Computed values

r²SCAN+rVV10 gives the (20-21) surface of Ta2N [P-31m] a surface energy of 3.29 J/m².

r²SCAN predicts that BiLaO2I2 [Pmma] has an electronic permittivity by r2SCAN of 5.52.

r²SCAN gives the Hf5BN4 (3 1 0) surface [I4/m] a surface energy of 1.72 J/m².

r²SCAN gives the Ga3Co2 (11-20) surface [P-3m1] a surface energy of 1.41 J/m².

r²SCAN+rVV10 predicts that ordered Sn0.5Ge0.5Se [Pmc21] has a density of 5.73 g/cm³, an energy above competing phases of 21 meV/atom and a cohesive energy of 3.57 eV/atom.

HSE06 with spin-orbit coupling where it matters, at 300 K predicts that zinc blende ZnS [F-43m] has a density-of-states mass of the holes in HSE06 of 1.45 mₑ.

r²SCAN predicts that Y3Zn4Al7 [C2/m] has a volume of 18.4 Å³ per atom.

r²SCAN predicts that the PtAsP (2 1 0) surface [P213] (remark: may be polar) has a surface energy of 1.70 J/m².

r²SCAN+rVV10 predicts that Hg4Se3S [P-4m2] has an elongation of the equilibrium shape of 1, a flatness of the equilibrium shape of 1.01, a share of the equilibrium shape on its main form of face of 46 %, a mean surface energy of the equilibrium shape of 0.27 J/m², a formation energy of a 5 nm particle of -0.154 eV per atom and a sphericity of the equilibrium shape of 0.89.

a Pourbaix diagram (r²SCAN, with tabulated energies of ions and oxides) predicts that C14 Laves phase Mg2Ba (pH: 7) has a driving force to decompose in water at pH 7 and 0 V of 4.50 eV per atom, a share of its atoms other than O and H that dissolve or leave as gas at pH 7 and 0 V of 100 % and a volume of the solids with oxygen that it turns into at pH 7 and 0 V, over its own of 0.0.

HSE predicts that Zr3FeBa2F20 [P1] has a calculated band gap of 2.96 eV.

As measured, MgSiO3 (R-3) has a volume of 8.75 Å³/atom (diffraction). r²SCAN gives ilmenite-type MgSiO3 a volume of 8.8 Å³ per atom.

r²SCAN gives Ca2Ga3 [Immm] a bulk modulus of 48 GPa.

a learned potential, on slabs that it relaxed and DFT didn't gives In2ZnGeN4 [I-42m] a mean surface energy of the equilibrium shape, from slabs that a learned potential relaxed and DFT didn't of 1.92 J/m², a share of the equilibrium shape on its main form of face, from slabs that a learned potential relaxed and DFT didn't of 62 %, a flatness of the equilibrium shape, from slabs that a learned potential relaxed and DFT didn't of 1, an elongation of the equilibrium shape, from slabs that a learned potential relaxed and DFT didn't of 1.01 and a sphericity of the equilibrium shape, from slabs that a learned potential relaxed and DFT didn't of 0.92.

r²SCAN+rVV10 predicts that Bi2Tl2CsBr9 [P-3m1] has a density of 5.44 g/cm³, an energy above competing phases of 45 meV/atom and a cohesive energy of 2.74 eV/atom.

r²SCAN+rVV10 predicts that Sr6Bi3O [Cmc21] has an elongation of the equilibrium shape of 1.03, a flatness of the equilibrium shape of 1.007, a share of the equilibrium shape on its main form of face of 49 %, a mean surface energy of the equilibrium shape of 0.50 J/m², a formation energy of a 5 nm particle of -1.204 eV per atom and a sphericity of the equilibrium shape of 0.93.

r²SCAN+rVV10 gives the Zn2Au2K (1 0 3) surface [I4/mmm] a surface energy of 0.69 J/m².

r²SCAN predicts that the Hf3GeC2 (10-11) surface [P63/mmc] has a surface energy of 2.23 J/m².

r²SCAN gives a neutral Sc vacancy in ScZr12In3 [P4/mmm] a change of the net moment by a vacancy of 0.00 μB.

HSE gives CrSI [Pmmn] a calculated least direct gap of 1.59 eV.

r²SCAN gives high-temperature Ir2LaSi2 a bulk modulus of 176 GPa.

r²SCAN+rVV10 predicts that the half-Heusler SnNiTi (1 1 1) surface [F-43m] (spin-restricted) has a surface energy of 2.09 J/m².

r²SCAN gives Ga2SrS4 [Fddd] an energy of formation of -1.38 eV per atom.

r²SCAN predicts that CdAg2SiTe4 [I-42m] has a shear modulus of 15 GPa and a Young's modulus of 39 GPa.